Calculated properties

[hybrid DFT (HSE06)] epsilon-In2S3: theoretical min. direct gap = 1.72 eV [measured: In2S3 (β, I41/amd): smallest direct gap 2.03 eV (300 K, optical)]
[hybrid DFT (HSE06)] VGaZn2N4 in No. 61: theoretical min. direct gap = 3.08 eV, theoretical band gap including spin-orbit coupling = 3.02 eV
[DFT (r2SCAN)] Re2CaO8 in No. 82: theoretical min. direct gap = 3.97 eV
[hybrid DFT (HSE06)] La4C9 in No. 220: theoretical min. direct gap = 1.24 eV
[hybrid DFT (HSE06)] C in No. 71: theoretical min. direct gap = 1.55 eV [measured: C (Fd-3m): smallest direct gap 7.06 eV (extrapolated to 0 K, by spectroscopic ellipsometry, on type IIa diamond, or 7.14 eV by another analysis of the spectra)]
[hybrid DFT (HSE06)] Cu2SiTe3 in Cc: theoretical min. direct gap = 1.06 eV, theoretical band gap including spin-orbit coupling = 0.82 eV, D_calc = 5.66 g/cc, energy above the convex hull of competing phases = -5 meV per atom [measured: Cu2SiTe3 (cubic or tetragonal): density 5.47 g/cm³ (300 K)]
[hybrid DFT (HSE06)] Zn9Se8Cl2 in P42/nmc: theoretical min. direct gap = 2.66 eV
[hybrid DFT (HSE06)] IrSbS3 in No. 62: theoretical min. direct gap = 1.81 eV
[hybrid DFT (HSE06)] TcO5P in No. 85: theoretical min. direct gap = 2.64 eV
[hybrid DFT (HSE06)] NbTaNa2Se2S2 in No. 187: theoretical min. direct gap = 0.73 eV, theoretical band gap including spin-orbit coupling = 0.52 eV, D_calc = 5.98 g/cc, energy above the convex hull of competing phases = 35 meV per atom
[DFT (r2SCAN)] AuNa7Si4O12 in No. 1: theoretical min. direct gap = 3.16 eV, theoretical band gap including spin-orbit coupling = 2.54 eV
[hybrid DFT (HSE06)] ordered Mg0.5Zn0.5O in No. 227: theoretical min. direct gap = 4.68 eV [measured: Mg0.5Zn0.5O (alloy, P63mc): band gap 4.5 eV (film)]
[hybrid DFT (HSE06)] W2CsO6F in No. 5: theoretical min. direct gap = 4.52 eV
[r2SCANh] AlLiGeO4 in No. 91: theoretical min. direct gap = 6.30 eV, theoretical band gap including spin-orbit coupling = 6.20 eV, D_calc = 4.39 g/cc, energy above the convex hull of competing phases = 8 meV per atom
[HSE06+D3] BSBr in No. 29: theoretical min. direct gap = 4.14 eV, theoretical band gap including spin-orbit coupling = 3.95 eV, D_calc = 3.59 g/cc, energy above the convex hull of competing phases = -31 meV per atom
[hybrid DFT (HSE06)] LaKGeO4 in No. 62: theoretical min. direct gap = 5.36 eV
[hybrid DFT (HSE06)] La3Cu3Sb4 in I-43d: theoretical min. direct gap = 0.57 eV, theoretical band gap including spin-orbit coupling = 0.40 eV
[hybrid DFT (HSE06)] CuPSe2 in P21/c: theoretical min. direct gap = 1.56 eV, theoretical band gap including spin-orbit coupling = 1.02 eV
[hybrid DFT (HSE06)] Al3LaC3 in No. 62: theoretical min. direct gap = 0.61 eV, theoretical band gap including spin-orbit coupling = 0.45 eV
[hybrid DFT (HSE06)] orthorhombic perovskite YLaO3: theoretical min. direct gap = 6.36 eV, theoretical band gap including spin-orbit coupling = 6.34 eV, D_calc = 6.04 g/cc, energy above the convex hull of competing phases = 31 meV per atom
[hybrid DFT (HSE06)] MgTa2O6 in Fddd: theoretical min. direct gap = 4.96 eV, D_calc = 7.13 g/cc, energy above the convex hull of competing phases = -51 meV per atom [measured: MgTa2O6 (P42/mnm): optical gap 4.28 eV (at an unstated temperature, from the absorption edge in transmission, on a single crystal)]
[hybrid DFT (HSE06)] AlI3 in P21/c: theoretical min. direct gap = 4.01 eV, theoretical band gap including spin-orbit coupling = 3.75 eV
[hybrid DFT (HSE06)] WO3 in No. 183: theoretical min. direct gap = 4.22 eV [measured: WO3 (P21/c): smallest direct gap 3.5 eV (direct optical gap, photoelectrochemical)]
[hybrid DFT (HSE06)] TaNCl2 in No. 12: theoretical min. direct gap = 3.21 eV, theoretical band gap including spin-orbit coupling = 3.20 eV
[hybrid DFT (HSE06)] GeSiHCl in No. 156: theoretical min. direct gap = 2.37 eV, theoretical band gap including spin-orbit coupling = 2.31 eV
[hybrid DFT (HSE06)] Lu3Cu3Sb4 in I-43d: theoretical min. direct gap = 0.79 eV, theoretical band gap including spin-orbit coupling = 0.59 eV
[hybrid DFT (HSE06)] AlKTe2 in No. 15: theoretical min. direct gap = 2.85 eV, theoretical band gap including spin-orbit coupling = 2.77 eV
[hybrid DFT (HSE06)] tetragonal BaO2 in No. 139: theoretical min. direct gap = 3.82 eV, theoretical band gap including spin-orbit coupling = 3.81 eV
[r2SCAN+rVV10] HfB2H8F2 in No. 42: theoretical min. direct gap = 5.68 eV
[hybrid DFT (HSE06)] Be3CdSe4 in No. 31: theoretical min. direct gap = 3.59 eV
[hybrid DFT (HSE06)] Ta2SiTe4 in P-1: theoretical min. direct gap = 0.65 eV
[hybrid DFT (HSE06)] ordered SiSe0.5S1.5 in No. 142: theoretical min. direct gap = 3.52 eV, theoretical band gap including spin-orbit coupling = 3.49 eV